- YBiO3 in C2/c, Pb substituting for Bi, 1 in 8: DD-r²SCANH calculated largest energy gap near the Fermi level 2.378 eV, calculated E_LUMO − E_HOMO 2.279 eV, total magnetic moment per cell 1 μ_B, highest spin magnetic moment among all atomic sites 0.245 μ_B; vs observed: YBiO3 (defective fluorite-type cubic, Fm-3m): smallest direct gap = 3.6 eV (film, spectroscopic ellipsometry and optical transmission)